r²SCAN run on perovskite SrIrO3 [Pnma] finished: computed band gap = 0.00 eV; vs measured: band gap = 0 eV (a metal, no gap)
PBEsol+DMFT at 600 K with a fixed double counting, paramagnetic run on CoNi [P-6m2] finished: paramagnet's gap by DMFT = 0.0 eV, mass enhancement by DMFT = 2.26, electronic heat capacity coefficient γ by DMFT, per formula unit = 37.6 mJ/(mol K²), largest instantaneous local moment along one axis by DMFT = 1.66 μB, paramagnet's largest lasting local moment along one axis by DMFT = 0.94 μB
PBEsol+DMFT at 600 K with a fixed double counting, paramagnetic run on NbMn2AlC2 [P63/mmc], double counting: fixed, bands: pbesol, kelvin: 600 finished: paramagnet's gap by DMFT = 0.0 eV, mass enhancement by DMFT = 2.63, electronic heat capacity coefficient γ by DMFT, per formula unit = 43.4 mJ/(mol K²), paramagnet's largest lasting local moment along one axis by DMFT = 1.21 μB, largest instantaneous local moment along one axis by DMFT = 2.24 μB
r²SCAN run on Al3CrO6 [R-3], (0001)-oriented surface finished: ionization energy = 5.53 eV
r²SCAN run on Ni9Ge [P4/mmm] (remark: the magnetic order is undecided) finished: largest atomic moment = 0.85 μB, magnetisation = 0.51 T, size of the spin polarisation at Fermi level = 67 %, lead of parallel spins over the best other order = 0.0 meV per magnetic atom
r²SCAN run on HfPdGe [P-62m] finished: density = 11.75 g/cm³, energy above competing phases = 37 meV/atom, cohesive energy = 5.60 eV/atom, states at Fermi level = 0.24 per eV per atom
r²SCAN run on Ni6CuGa [P4/mmm] finished: bulk modulus = 203 GPa
r2SCAN+rVV10 run on CuSn2Bi3 [P3] finished: density = 8.28 g/cm³, energy above competing phases = 37 meV/atom, cohesive energy = 3.09 eV/atom, states at Fermi level = 0.14 per eV per atom
r2SCAN+rVV10 run on K2ZnTe2 [Ibam] finished: bulk modulus = 21 GPa
r²SCAN run on Lu2MoN4 [Pnma], NSP calculation finished: computed least direct gap = 2.26 eV
r²SCAN run on LiMnMoO4F [C2/c] finished: largest altermagnetic splitting = 0.29 eV, mean altermagnetic splitting = 0.080 eV, lead of the best altermagnetic order over the best other = 1.1 meV per magnetic atom
r²SCAN run on LaNbSn2 [Pmmm] finished: volume = 27.1 Å³ per atom
r²SCAN run on FePd6Au [C2/m], (001)-oriented surface finished: work function = 4.95 eV
r²SCAN run on Mo4Ir5Ge [P21] finished: volume = 14.9 Å³ per atom
r2SCAN+rVV10 run on BiRuTaO7 [P21] finished: largest atomic moment = 1.34 μB, magnetisation = 0.00 T, size of the spin polarisation at Fermi level = 0.00 %, lead of parallel spins over the best other order = -99 meV per magnetic atom
r²SCAN run on Ti2FeCoSi [P1] finished: largest atomic moment = 2.34 μB, magnetisation = 0.29 T, size of the spin polarisation at Fermi level = 1 %
a photovoltaic cell's simulation (drift-diffusion, with HSE06's gap and AMSET on r2SCAN's bands) run on ordered Hg0.2Zn0.8Se [P21] finished: cell efficiency under the lamp = 30.9 %, fill factor under the lamp = 78 %, short-circuit current per watt under the lamp = 448 mA/W, open-circuit voltage under the lamp = 0.88 V
r²SCAN run on Y2Ge3N4 [P-3m1] finished: volume = 14.3 Å³ per atom
r²SCAN run on Ge2Si [Cmcm] finished: magnetic moment = 0.00 μB per atom
GGA-PBEsol run on Na3Mg3Hf7TaN14 [R3] finished: magnetic moment = 0.00 μB per atom
r²SCAN run on Th3Mn3Fe8B4 [P6/mmm] finished: density = 9.33 g/cm³, energy above competing phases = 35 meV/atom, cohesive energy = 5.13 eV/atom, states at Fermi level = 0.47 per eV per atom
r²SCAN run on Ga3O4 [R3m] finished: density = 5.54 g/cm³, energy above competing phases = 64 meV/atom, cohesive energy = 4.77 eV/atom
derived from diffusion Monte Carlo on cohesion (with LDA's fixed nodes) and from the RPA on formation and cohesion (on r2SCAN's orbitals) run on rock-salt LiBr [Fm-3m] finished: shortfall of the RPA's cohesive energy = 0.25 eV per atom
optB86b-vdW run on BiAlO3 [Cm] finished: magnetic moment = 0.00 μB per atom